Computed values

[r2SCAN+rVV10] tetragonal Br8CdPb2Zn (space group I-4): bulk modulus B = 36 GPa
[r2SCAN meta-GGA] Gd2O2(SeO4) (space group C2/c): formation energy = -2.52 eV per atom
[r2SCAN+rVV10] trigonal B2Br4CdDy3FH8O2 (space group P3): energy relative to competing phases = 39 meV/atom
[r2SCAN meta-GGA] tetragonal Ge3Lu5 (space group I4/mcm): modulus of rigidity = 47 GPa, Young's modulus (Y) = 116 GPa
[r2SCAN meta-GGA] orthorhombic In2LaPt (space group Cmcm): modulus of rigidity = 31 GPa, Young's modulus (Y) = 82 GPa
[evGW0] CaGaSiN3 (space group Cc): calculated bandgap energy = 5.47 eV
[r2SCAN meta-GGA] hexagonal B4HfY (space group P6/mmm): modulus of rigidity = 209 GPa, Young's modulus (Y) = 468 GPa
[r2SCAN meta-GGA] monoclinic In2NaO12P3Zn(110) surface (space group C2/c): ionization energy = 7.19 eV
[r2SCAN meta-GGA] rock-salt MgS: theoretical density = 2.66 g/cm^3, energy relative to competing phases = -842 meV/atom, energy of cohesion = 4.01 eV per atom [lab value: density 2.68 g/cm³ (pycnometry), cohesive energy 4.04 eV per atom (with the zero-point energy taken out)]
[r2SCAN meta-GGA] trigonal C6NaY11 (space group P3m1): theoretical density = 4.23 g/cm^3, energy relative to competing phases = 14 meV/atom, energy of cohesion = 5.50 eV per atom, electronic density of states at the Fermi level N(EF) = 0.39 per eV per atom
[HSE06 hybrid DFT] monoclinic InMgS4Sc (space group P2/c): calculated bandgap energy = 2.61 eV
[r2SCAN meta-GGA] orthorhombic B2MoW(102) surface (space group Pmc21), slab: large: H2O adsorption energy (r2SCAN) = -0.81 eV, NH3 adsorption energy (r2SCAN) = -1.32 eV, H2O adsorption energy minus NH3 adsorption energy with the r2SCAN meta-GGA functional = 0.51 eV
[the study of adsorption in HSE06+D4 (starting from r2SCAN's structures)] NiCu2 (space group Immm), (101) surface: ΔE_ads of H (HSE06-D4) = -0.55 eV
[HSE06 hybrid DFT] Chevrel-phase Mo3S4: calculated bandgap energy = 0.00 eV [lab value: band gap 0 eV (Mo6PbS8 type, a metal, no gap)]
[DFT-LDA] hexagonal Pd3Ti(20-21) surface (space group P63/mmc): electron work function = 5.04 eV
[r2SCAN+rVV10] InTe3 (space group P-3m1), (0001) surface: surface energy σ = 0.13 J/m2
[r2SCAN meta-GGA] trigonal As2Ga2Li8S3 (space group P-3m1): total magnetic moment per atom = 0.00 μB per atom
[r2SCAN+rVV10] tetragonal AsPScZr (space group P4/nmm): modulus of rigidity = 75 GPa, Young's modulus (Y) = 186 GPa
[r2SCAN meta-GGA] SrBe2BO4F (space group P31c): formation energy = -3.05 eV per atom
[r2SCAN meta-GGA] hexagonal B2Ni7Sc3 (space group P63/mmc): modulus of rigidity = 87 GPa, Young's modulus (Y) = 223 GPa
[DFT (PBEsol)] triclinic O47RhZr24 (space group P1): volume = 11.7 Å3/atom
[r2SCAN+U] LiCuO2 (space group P-4m2): total magnetic moment per atom = 0.00 μB per atom
[r2SCAN meta-GGA] tetragonal AgBaNaO4Si (space group P-42c): volume = 14.3 Å3/atom
[HSE06 hybrid DFT] orthorhombic Ca4Ga6O14 (space group Fmm2): calculated bandgap energy = 4.24 eV